Computed values

[PBEsol on HSE06 bands + SOC] antifluorite Be2C, +0.8% uniaxial strain along [111]: directionally averaged electron mobility at 300 K = 2180 cm²/Vs, electron mobility along the stress direction at 300 K = 2175 cm²/Vs, average electron mobility perpendicular to the stress at 300 K = 2183 cm²/Vs, direction-averaged hole drift mobility at 300 K = 897.5 cm²/Vs, 300 K mobility of holes in the loading direction = 632.9 cm²/Vs, mean transverse hole mobility μ_h (⊥ loading axis, T = 300 K) = 1030 cm²/Vs
[PET-OMat-S (machine-learned potential)] cubic BAs (F-43m), at 7.5 GPa: average volume per atom = 13.3 Å3/atom [experiment: BAs (F-43m) at ambient pressure: volume = 13.63 Å³/atom (diffraction)]
[DFT (PBEsol)] Ta3Al (No. 194): calculated bandgap energy = 0.00 eV [experiment: Ta3Al (phase not stated): band gap = 0 eV (metallic, no gap)]
[PET-OMAD-S (machine-learned potential)] α-quartz SiO2 (No. 152), +1.2% biaxial strain in the (0001) plane: strain-induced change in total energy = 0.960 meV/atom, average of the two in-plane principal stresses (tension taken as positive) = 0.970 GPa